formula	space group	system	functional	remark	result	expt.
anatase-type ZrO2	I41/amd	-	GGA-PBE	-	relative permittivity εr (electronic contribution, averaged over directions) 4.423; direction-averaged n(0) 2.103; birefringence (ne − no) -0.048	ZrO2 (cubic, Fm-3m): refractive index = 2.18 (single crystal, at 589 nm, synthetic gem cubic zirconia); ZrO2 (phase not stated): size of the birefringence = 0.07; ZrO2 (tetragonal, P42/nmc): electronic permittivity = 4.9 (average over directions)
cubic rubidium lead iodide	-	-	GGA-PBE	doubtful	relative permittivity εr (electronic contribution, averaged over directions) 5.262; direction-averaged n(0) 2.294	RbPbI3 (Pnma): electronic permittivity = 4.82 (film, refractive index from interference)
hafnium diselenide	P21/c	-	r²SCAN	doubtful	relative permittivity εr (electronic contribution, averaged over directions) 11.50; direction-averaged n(0) 3.391	HfSe2 (P-3m1): electronic permittivity = 8.05 (in the basal plane, infrared reflectivity), refractive index = 2.84
GeSi	P-6m2	-0.8% (0001) biaxial strain	GGA-PBE	doubtful	relative permittivity εr (electronic contribution, averaged over directions) 14.26	-
K2Ag2GeSe4	Fddd	-	GGA-PBE	doubtful	relative permittivity εr (electronic contribution, averaged over directions) 6.240; direction-averaged n(0) 2.498	-
zinc-blende gallium phosphide	-	-1% (001) biaxial strain	GGA-PBE	-	relative permittivity εr (electronic contribution, averaged over directions) 10.54; direction-averaged n(0) 3.247	unstrained GaP (F-43m): electronic permittivity = 9.084 (single crystal), refractive index = 3.32
KO3Cl	R3m	-	GGA-PBEsol	-	relative permittivity εr (electronic contribution, averaged over directions) 2.322; direction-averaged n(0) 1.524; birefringence (ne − no) -0.118	KO3Cl (P21/m): size of the birefringence = 0.115 (at 589 nm); KO3Cl (monoclinic, P21/m): refractive index = 1.409 (at 589 nm, lower of two listed indices)
α-cristobalite silica	-	uniaxial strain ε = -1.5% along [001]	GGA-PBE	-	relative permittivity εr (electronic contribution, averaged over directions) 2.241	unstrained SiO2 (P41212): electronic permittivity = 2.2 (along c)
beta-Mg3As2	P-3m1	+2% biaxial strain in the (10-10) plane, other dimensions held	GGA-PBEsol	doubtful	relative permittivity εr (electronic contribution, averaged over directions) 11.62; direction-averaged n(0) 3.409	-
lead metasilicate	Pm-3m	-1.6% (111) biaxial strain	PBE+D3(BJ)	-	relative permittivity εr (electronic contribution, averaged over directions) 5.833; direction-averaged n(0) 2.415; birefringence (ne − no) -0.002	unstrained PbSiO3 (alamosite, P2/c): size of the birefringence = 0.021 (single crystal, at 589 nm); unstrained PbSiO3 (monoclinic): refractive index = 1.961 (at 589 nm, single value)
BrClH2Sr2	P4mm	P = 16 GPa	PBE+D2	-	relative permittivity εr (electronic contribution, averaged over directions) 4.349; direction-averaged n(0) 2.086; birefringence (ne − no) 0.014	-
10H-SiC	P3m1	-	r²SCAN	-	relative permittivity εr (electronic contribution, averaged over directions) 6.612	SiC (phase not stated): electronic permittivity = 6.7 (table mostly at 300 K)
CoSiV	F-43m	-1% (001) biaxial strain	GGA-PBEsol	doubtful	relative permittivity εr (electronic contribution, averaged over directions) 27.92; direction-averaged n(0) 5.284	-
Sr3V2O8	R-3m	+2.4% uniaxial strain along [0001]	LDA	-	relative permittivity εr (electronic contribution, averaged over directions) 3.918; direction-averaged n(0) 1.980; birefringence (ne − no) 0.008	-
tetragonal hafnium oxide	-	P = 8 GPa	GGA-PBE	-	relative permittivity εr (electronic contribution, averaged over directions) 5.064; direction-averaged n(0) 2.250	HfO2 (phase not stated) at ambient pressure: electronic permittivity = 4 (from refractive index squared), refractive index = 1.95 (infrared)
GaInS2	R3m	-	PBE+D3(BJ)	doubtful	relative permittivity εr (electronic contribution, averaged over directions) 7.008	-
PbSi5N8	R-3m	-	PBEsol+D3(BJ)	doubtful	relative permittivity εr (electronic contribution, averaged over directions) 6.206; direction-averaged n(0) 2.491	-
ScInN2	R-3m	-0.75% uniaxial strain along [0001]	r²SCAN	-	relative permittivity εr (electronic contribution, averaged over directions) 8.065	-
Na6S5O	P31m	-1% biaxial strain in the (0001) plane	GGA-PBEsol	doubtful	relative permittivity εr (electronic contribution, averaged over directions) 3.744; direction-averaged n(0) 1.935	-
alpha-mercuric iodide	-	-	LDA	doubtful	relative permittivity εr (electronic contribution, averaged over directions) 6.705; direction-averaged n(0) 2.589	refractive index = 2.45 (at 589 nm, lower of two listed values)
AlB3P4	P-43m	+1% uniaxial strain along [111]	GGA-PBEsol	doubtful	relative permittivity εr (electronic contribution, averaged over directions) 10.10	-
CuAu-I AlAs2Ga	-	-	GGA-PBE	doubtful	relative permittivity εr (electronic contribution, averaged over directions) 12.10; direction-averaged n(0) 3.479	-
InN4ScY2	R-3m	-	r²SCAN	-	relative permittivity εr (electronic contribution, averaged over directions) 8.328	-
O4SbTa	Cmmm	-	GGA-PBEsol	doubtful	relative permittivity εr (electronic contribution, averaged over directions) 9.301	-